Computed values

hybrid DFT (HSE06) gives orthorhombic gallium tin bismuth arsenide Ga2Sn4BiAs (Aem2, No. 39) a DOS within ~0.4 eV of EF of 0.077 states/eV per atom. hybrid DFT (HSE06) predicts that trigonal AlSiO3 (P-31m, No. 162) (+0.5% biaxial strain in the (0001) plane) has an average electron effective mass of 1.07 mₑ. TM gives triclinic C6H8Ga2O4 (P-1, No. 2) (remark: doubtful: it includes the strain energy of another functional's geometry) an E_form of -0.56 eV/atom. DFT (r2SCAN) gives alpha-TiPt an E_form of -1.01 eV/atom. hybrid DFT (HSE06) gives monoclinic CaCoS2O8 (C2/m, No. 12) (+0.5% uniaxial strain along [100]) a calculated energy band gap of 4.97 eV. AM05 gives rhombohedral Ca-Co-Ni-Ga compound CaCoNi2Ga4 (R-3m, No. 166) a DOS within ~0.2 eV of EF of 0.540 states/eV per atom. DFT-PBEsol predicts that monoclinic Co-Pt compound Co2Pt (C2/m, No. 12) (spins ferromagnetic) has a magnetic moment per atom of 1.26 μB per atom. OFR2 predicts that tetragonal Mn-Fe-Ni compound Mn4Fe3Ni (P-4m2, No. 115) (remark: doubtful) has a calculated energy band gap of 0.00 eV. hybrid DFT (HSE06) gives orthorhombic titanium niobium gallium carbide TiNb5Ga2C2 (Amm2, No. 38) an average volume per atom of 14.6 Å^3/atom. rVV10+U predicts that rhombohedral sodium holmium oxide NaHoO2 (R-3m, No. 166) has a magnetic moment per atom of 1.00 μB per atom. DFT-PBEsol gives orthorhombic potassium palladium oxide K2PdO2 (Immm, No. 71) a bulk elastic modulus of 62 GPa. hybrid DFT (HSE06) predicts that trigonal In2Al6As7P (P3m1, No. 156) (remark: doubtful: it includes the strain energy of another functional's geometry) has an E_form of -0.55 eV/atom. SevenNet-0 (machine-learned potential) predicts that hexagonal U-Pd-Al compound UPdAl (P-62m, No. 189) (remark: without LO-TO splitting) has a highest optical phonon frequency at Γ of 337 cm^-1. AM05 gives Pb3Ti2SnO9 (Cm) a calculated energy band gap of 2.37 eV. DFT-PBEsol predicts that tetragonal Mn-Pt compound MnPt7 (I4/mmm, No. 139) (+1.5% uniaxial strain along [001]) has a magnetic moment per atom of 0.00 μB per atom. PET-OMAD-S (machine-learned potential) predicts that Y4AlAs5 (I4/m) has a Hill shear modulus of 41.50 GPa, a Young's modulus (Voigt–Reuss–Hill average) of 105.6 GPa, a C11 of 152.7 GPa, a C12 of 49.71 GPa, a C13 of 27.23 GPa and a C33 of 181.5 GPa. r²SCAN-L predicts that Nb2Mn3Pd (P63/mmc) has a DOS within ~0.4 eV of EF of 0.975 states/eV per atom. PBEsol+DMFT predicts that rhombohedral lead titanium bismuth selenide Pb2TiBiSe6 (R-3, No. 148) (-2% biaxial strain in the (0001) plane) has a largest long-lived d-shell local moment in the paramagnetic state of 0.000 μB, a maximum equal-time d-shell moment of 1.476 μB and a mass enhancement m*/m of 1.008. DFT (r2SCAN) gives tetragonal barium bismuth nitride Ba6Bi3N2 (I4/mmm, No. 139) (+1% uniaxial strain along [110]) an average lateral strain of -0.251 %. hybrid DFT (HSE06) gives triclinic Pb4Cd2O4BrCl3 (P1, No. 1) (+1.5% biaxial strain in the (010) plane) a calculated energy band gap of 3.24 eV. DFT-PBEsol predicts that Mg2PN3 (Cmc21) (-0.75% uniaxial strain along [001]) has an energy at which optical absorption first reaches 10 per micrometre of 4.931 eV, a 589 nm reflectivity of 13.61 %, a refractive index at a wavelength of 589 nm of 2.169, a k (589 nm) of 0.000, a refractive index at a wavelength of 193 nm of 2.602 and a k (193 nm) of 0.931. hybrid DFT (HSE06) predicts that tetragonal barium platinum silicide BaPt3Si (P4/nmm, No. 129) has a calculated energy band gap of 0.00 eV. PBEsol+DMFT predicts that tetragonal Rh-Co-Ag-Au compound RhCo3Ag3Au (P-4m2, No. 115) (on the lattice of RhCo3Ag3Cu) has a largest long-lived d-shell local moment in the paramagnetic state of 1.730 μB and a maximum equal-time d-shell moment of 1.902 μB. PET-MAD-S 1.6 (machine-learned potential) predicts that orthorhombic radium strontium palladium oxide RaSr2PdO5 (Immm, No. 71) has a bulk elastic modulus of 97 GPa. DFT (r2SCAN) predicts that CsIBr2 (P63/mmc) has a harmonic average of the effective mass of holes over crystal directions of 2.038 mₑ, a C11 of 8.38 GPa, a C12 of 5.66 GPa, a C13 of 5.72 GPa and a C33 of 9.28 GPa. r²SCAN+D3(BJ) predicts that monoclinic Se (C2/c, No. 15) (at 8 GPa) has a calculated min. direct gap of 0.622 eV. Measurements on Se (P3221) at ambient pressure find a smallest direct gap of 1.95 eV (at an unstated temperature). PBEsol+SOC gives tetragonal Ti3Cr2C2N3 (I4mm, No. 107) a DOS within ~0.2 eV of EF of 0.515 states/eV per atom, a highest spin moment of any atom of 2.299 μB and a maximum magnitude of the site-projected orbital moment of 0.037 μB. DD-RSH-CAM predicts that monoclinic HfO2 (+1.5% shear strain between [010] and [001]) has a calculated min. direct gap of 6.794 eV. Measurements on unstrained HfO2 (monoclinic, P21/c) find a smallest direct gap of 5.61 eV (powder, 300 K, diffuse reflectance). DFT (r2SCAN) predicts that tetragonal AgAl3P2Se2 (P-4m2, No. 115) (on the lattice of AgAl3As2Se2) has an average electron effective mass of 0.42 mₑ. DFT (r2SCAN) gives MoGa (Pm-3m) a DOS within ~0.2 eV of EF of 0.901 states/eV per atom, an average vF of 5.502 10⁵ m/s and an energy relative to the I41/amd phase of 69.56 meV per atom. PET-OMAD-S (machine-learned potential) predicts that cubic indium telluride InTe2 (Pa-3, No. 205) (remark: doubtful: it includes the strain energy of another functional's geometry) has an E_form of -0.06 eV/atom. HSE06+D3 predicts that triclinic C7H3ClN2O2 (P-1, No. 2) has an a of 7.204 Å, a b-axis lattice constant of 7.705 Å, a c lattice constant of 7.721 Å, a crystal density of 1.595 g/cc, a mean distance to the closest neighbouring atom of 1.222 Å and a minimum first-shell coordination distance d_min of O of 1.221 Å. Experiment gives it a = 7.226, b = 7.761, c = 7.797 Å (single crystal, 294 K, single-crystal X-ray diffraction, on the paper's own axes).